Calculated properties

| Formula | Symmetry | Method | Result | experiment |
|---|---|---|---|---|
| marcasite-type FeSe2 | - | r²SCAN | electronic part of the relative permittivity at the r²SCAN level 18.06 | - |
| ordered W0.75Mo0.25S2 | P-6m2 | HSE | calculated bandgap energy 1.31 eV | W0.75Mo0.25S2 (alloy, P63/mmc): optical gap = 1.9 eV (1 layer, reflectance contrast at room temperature) |
| MnAl3N4 | P-43m | r2SCAN, for the best-conducting or the mean polarisation | ħω_p of the lowest plasmon (most conductive polarisation or polarisation average) 1.40 eV | - |
| Ca4RuSi | Cm | r²SCAN | E_form -0.26 eV/atom | - |